When Mg<sub>2</sub>MnMoO<sub>6</sub> [R3, No. 146] is calculated with DFT-r2SCAN, the V/N is 10.7 A^3/atom.
Measurements on DyOCl (P4/nmm) find a saturation moment per atom of 3.067 μB (tetragonal PbFCl-type, single crystal, in a saturating field, along a, 2 K, magnetometry). We ran DFT-PBE on DyOCl (dysprosium oxychloride) [P4/nmm, No. 129] (remark: 4f moments left out) and found that its magnetic moment per atom is 0.00 μ_B/atom.
We ran DFT-r2SCAN on AcMgTl<sub>2</sub> [Fm-3m, No. 225] and found that its formation energy per atom is -0.34 eV atom⁻¹.
We ran DFT-r2SCAN on Lu<sub>6</sub>MnTl<sub>2</sub> [P-62m, No. 189] and found that its D<sub>calc</sub> is 10.73 g/cm³, its cohesive energy (E<sub>coh</sub>) is 3.94 eV atom⁻¹ and its DOS at E<sub>F</sub> is 0.472 per eV per atom.
In experiments on LiNiO2 (R-3m), the formation enthalpy is -593.2 kJ/mol (powder, 298 K, high-temperature oxide melt drop solution calorimetry). When LiNiO2 [I41/a] is calculated with r2SCAN+U, the formation energy per atom is -1.51 eV atom⁻¹.
When AgIn3Sb2Te2 [Cm] is calculated with r2SCAN+rVV10, the theoretical electronic band gap is 0.00 eV.
When Eu<sub>2</sub>ZnH<sub>4</sub>Br<sub>2</sub> [C2/c, No. 15] is calculated with DFT-r2SCAN, the V/N is 17.8 A^3/atom.
When Cs<sub>2</sub>RbLuCl<sub>6</sub> [Fm-3m, No. 225] is calculated with r2SCAN0, the theoretical smallest direct gap is 7.46 eV and the D<sub>calc</sub> is 3.38 g/cm³.